Formula, Symmetry, Case, Functional, Volume [Å³ per atom], experiment
VIr2Zn intermetallic, "P4/mmm, no. 123", -, MACE-MPA-0 (machine-learned potential), 14.0, -
Cl, "P21/c, no. 14", at 1.5 GPa, DFT-LDA, 21.0, "Cl (Cmce) at ambient pressure: volume = 28.86 Å³/atom (113 K, diffraction)"
W3Ru5, P-6m2, -, PET-OMAD-S (machine-learned potential), 14.2, -
NiSi, I41/amd, -, PET-MAD-S 1.6 (machine-learned potential), 10.9, NiSi (Pnma): volume = 12.10 Å³/atom (diffraction)
ZrTa2C, Cmmm, -, optPBE-vdW, 16.5, -
barium cobalt carbide (BaCo2C2), "I4/mmm, no. 139", -, MS1, 13.2, -
Mg2AgAlSe4, I-42m, +1.6% biaxial strain in the (001) plane, HSE06 hybrid DFT, 25.7, -
L21 Cu2ZnAl, Fm-3m, -, HSEsol, 12.6, -
Ta2Mn intermetallic, "I4/mmm, no. 139", -, r²SCAN+rVV10, 15.4, -
Ba3FeBi2O9, P-3m1, at 6 GPa, PET-OMat-S (machine-learned potential), 14.8, -
V2MoAu intermetallic, "P4/mmm, no. 123", -, PET-OMAD-S (machine-learned potential), 14.5, -
defect chalcopyrite CdGa2S4, I-4, -, DFT (PBEsol), 22.1, volume = 22.37 Å³/atom (diffraction)
Ca2CdZn2Te5, I-4m2, -, PET-MAD-S 1.6 (machine-learned potential), 35.5, -
In3AlAs2Sb2, "Cmm2, no. 35", +0.5% uniaxial strain along [010], BEEF-vdW, 32.0, -
magnesium zirconium carbide (MgZr2C), "P63/mmc, no. 194", -, MACE-MPA-0 (machine-learned potential), 18.9, -
HfTiWSn intermetallic, "P4mm, no. 99", -, DFT-LDA, 17.7, -
tantalum molybdenum nitride (Ta2Mo3N5), "P-6m2, no. 187", -, AM05, 10.2, -
CaLa2Cu intermetallic, "R-3m, no. 166", -, HSE06 hybrid DFT, 34.9, -
lanthanum nickel silicide (LaNi4Si), "Cmmm, no. 65", -, HSE06 hybrid DFT, 14.1, -
InMg intermetallic, "P4/mmm, no. 123", -, DFT (PBEsol), 22.5, volume = 23.03 Å³/atom (diffraction)
barium aluminum nitride (Ba3AlN3), "P63/m, no. 176", -, DFT (PBEsol), 22.3, -
Mg3Y intermetallic, "Pm-3m, no. 221", -, PET-OMAD-S (machine-learned potential), 25.0, -
LiAgSO4, I-4, -, r²SCAN+D3(BJ), 13.7, -
calcium oxide (CaO2), "Cmcm, no. 63", -, r2SCAN meta-GGA, 14.1, -
barium copper nickel germanide (Ba2CuNiGe6), "Amm2, no. 38", -, r2SCAN meta-GGA, 20.7, -
Se, C2/m, -, rev-vdW-DF2, 28.5, Se (P21/c): volume = 30.13 Å³/atom (diffraction)
HgGaTeI, "P3m1, no. 156", -, HSE06+D3, 33.9, -
KTl2InBr4, P2/m, -0.8% biaxial strain in the (100) plane, r2SCAN meta-GGA, 36.6, -
BaMgPd2Zn2 intermetallic, "P-3m1, no. 164", +1% biaxial strain in the (11-20) plane, DFT (PBEsol), 21.0, -
Ge3Se5O, "P1, no. 1", -, r2SCAN meta-GGA, 25.5, -
Mg2Cd3SeS4, Cm, -, DFT-LDA, 23.8, -
hafnium titanium phosphide (HfTiP), "P-62m, no. 189", -, HSE06 hybrid DFT, 15.9, -